First-principles data

compound	space group	theory	result	observed
BaO11V6	Cmcm, no. 63	HSE06	sizes of the largest moments within atomic spheres (V) 1.50 μB	-
Ag8YZn4	I4/mmm, no. 139	r2SCAN	elastic constant (C11) 161 GPa; elastic constant (C12) 72.1 GPa; elastic constant (C13) 71.6 GPa; elastic constant (C33) 146 GPa; elastic constant (C44) 19.3 GPa; elastic constant (C66) 26.5 GPa	-
Ac4O11Ti4	Pm, no. 6	r2SCAN+U	magnetic moment 0.00 μB per atom	-
Ni5Sb	Cmmm, no. 65	r2SCAN	colour CIELAB (L*) 83; colour CIELAB (a*) -1; colour CIELAB (b*) 6; colour CIELAB (C*) 6	-
BaPtGe	Pnma	r2SCAN	volume 27.4 Å³ per atom	BaPtGe (P213): volume = 25.59 Å³/atom (diffraction)
KBaFeO3	Cmce	r2SCAN+U	magnetic moment 0.00 μB per atom	-
CuLa3Ni8	R3m, no. 160	r2SCAN	field gradient Vzz (Cu) -1.38 ×10²¹ V/m²; field gradient's asymmetry (Cu) 0.00; quadrupole coupling size (Cu) 7.32 MHz; highest NQR line (Cu) 3.66 MHz	-
Bi3GaZr2	P-4m2, no. 115	r2SCAN	plasma frequency 3.82 eV; rms Fermi velocity 5.85 ×10⁵ m/s; resistivity times mean free path 21.2 ×10⁻¹⁶ Ω m²; lowest plasma frequency 2.09 eV; highest plasma frequency 4.44 eV; resistivity times mean free path along best axis 15.8 ×10⁻¹⁶ Ω m²	-
VNiRuPt	Pmmm	r2SCAN	reflectance (450 nm) 68 %; reflectance (550 nm) 68 %; reflectance (633 nm) 67 %; reflectance (650 nm) 67 %	-
Al3Ti8	C2/m, no. 12	r2SCAN	formation energy -0.28 eV per atom	-
AlInMgTe4	I-4, no. 82	r2SCAN+rVV10 shifted to the HSE06 gap	refractive index at long wavelengths 2.67; electronic permittivity 7.14; refractive index at 589 nm 3.01; birefringence at long wavelengths 0.030; birefringence at 589 nm 0.056; onset of direct absorption at 1 per μm 2.41 eV	-
Ag3BiCl7	Cm, no. 8	r2SCAN+rVV10	electron effective mass 20.00 electron masses	-